Computed values

FeNbAs2Cl2 (P-6m2) (spins alternating (10-10) planes) was studied in PBE+D3(BJ), where its crystal density equals 5.660 g/cm3 and its avg. NN distance r$_{NN}$ equals 2.466 Å.
rhombohedral CuAgBr$_{2}$ (No. 160) (+2.25% uniaxial strain parallel to [0001]) was studied in PBE, where its average transverse strain equals -0.950 %.
rhombohedral NiRuGe$_{4}$ (No. 166) was studied in PET-OMat-S (machine-learned potential), where its V/N equals 16.6 Å³/atom.
Within r²SCAN, orthorhombic SnPb$_{7}$S$_{4}$Se$_{4}$ (No. 65) is found to have a calculated E$_{gap}$ of 0.19 eV.
Pd2RuPtGe4 (Pm) was studied in MACE-MPA-0 (machine-learned potential), where its frequency of the lowest Γ-point optical mode (negative values denote imaginary frequencies) equals 73.01 cm⁻¹.
A sheet of CoCl2 (+3.6% biaxial strain in its plane) was studied in LDA, where its net magnetic moment μ equals 1.00 μ_B/atom.
lithium niobate-type FeTiO$_{3}$ was studied in PBE (remark: not the ground state), where its V/N equals 10.5 Å³/atom. In the lab, FeTiO3 (R-3) shows a volume of 10.53 Å³/atom (diffraction).
monoclinic Li$_{5}$SbO$_{5}$ (No. 12) (under uniaxial strain of +3% in the [001] direction, other dimensions fixed) was studied in HSE06@PBE, where its calculated smallest direct gap equals 4.940 eV.
Within Stillinger-Weber (force field), monoclinic Cd$_{7}$SSe$_{2}$Te$_{4}$ (No. 8) is found to have a V/N of 30.7 Å³/atom.
monoclinic TiLa$_{3}$O$_{6}$ (No. 6) was studied in MACE-MPA-0 (machine-learned potential), where its Hill shear modulus equals 36.66 GPa, its E$_{VRH}$ equals 98.99 GPa, its ν$_{VRH}$ equals 0.350, its isotropic aggregate V$_{P}$ equals 5.130 km s⁻¹, its v$_{t}$ (polycrystal) equals 2.463 km s⁻¹ and its elastic Debye temperature θ$_{D}$ equals 331.4 K.
tetragonal ordered Cs$_{0.6}$Rb$_{0.4}$Cl (No. 123) was studied in LDA (remark: doubtful: it includes the strain energy of another functional's geometry), where its ΔE$_{f}$ equals -2.10 eV per atom.
rhombohedral SbWAs$_{3}$ (No. 167) was studied in PET-MAD-S 1.6 (machine-learned potential), where its frequency of the lowest Γ-point optical mode (negative values denote imaginary frequencies) equals -81.15 cm⁻¹.
cubic TaFeLaNaO$_{6}$ (No. 216) (pressure: 9 GPa) was studied in PBEsol (remark: doubtful), where its spin polarization P close to the Fermi level equals -99.99 % and its largest on-site spin moment equals 0.900 Bohr magnetons.
Within PBE, orthorhombic TiO$_{2}$ (No. 62) is found to have a ΔE$_{f}$ of -3.02 eV per atom. Measurements on TiO2 (phase not stated) find a formation enthalpy of -944.7 kJ/mol (298 K).
Within SCAN, trigonal AgLi (No. 156) (under uniaxial strain of +3% in the [11-20] direction, other dimensions fixed) is found to have a density of states within about 0.2 eV of the Fermi energy of 0.329 states/eV per atom and a mean carrier speed at the Fermi energy of 10.04 10⁵ m/s.
AlB2-type MoB$_{2}$ was studied in LDA, where its density of states within about 0.2 eV of the Fermi energy equals 0.473 states/eV per atom and its mean carrier speed at the Fermi energy equals 6.703 10⁵ m/s.
Within r²SCAN, Co2RhNiP2 (P-62m) (-1% uniaxial strain along [0001]) is found to have a net magnetic moment μ of 0.25 μ_B/atom.
cubic Ni$_{2}$Si (No. 225) was studied in LDA, where its V/N equals 11.8 Å³/atom. Measurements on Ni2Si (P63/mmc) find a volume of 10.51 Å³/atom (diffraction).
Within GLLB-SC, Sc2Ti2O7 (C2/m) (remark: doubtful) is found to have an average electron effective mass of 4.76 m_0.
monoclinic ordered W$_{0.625}$Mo$_{0.375}$ (No. 3) was studied in PBEsol, where its density of states within about 0.2 eV of the Fermi energy equals 0.507 states/eV per atom.
tetragonal NaNbO3 (P4/mbm) was studied in PBEsol, where its ΔE$_{f}$ equals -2.60 eV per atom. When NaNbO3 (Pbcm) is measured, the formation enthalpy is -1315.9 kJ/mol, or -2.7277 eV/atom (298 K).
TlCoTiF7 (Cmcm) was studied in PBE+U, where its largest on-site spin moment equals 2.790 Bohr magnetons.
Within PBEsol, rhombohedral ordered MgS$_{0.2}$Te$_{0.8}$ (No. 160) (remark: doubtful: it includes the strain energy of another functional's geometry) is found to have a ΔE$_{f}$ of -0.90 eV per atom.
trigonal Pt$_{3}$S$_{4}$Se$_{2}$ (No. 164) (+3% biaxial strain in (0001), no Poisson relaxation) was studied in rVV10, where its average in-plane stress (tensile positive) equals 6.091 GPa.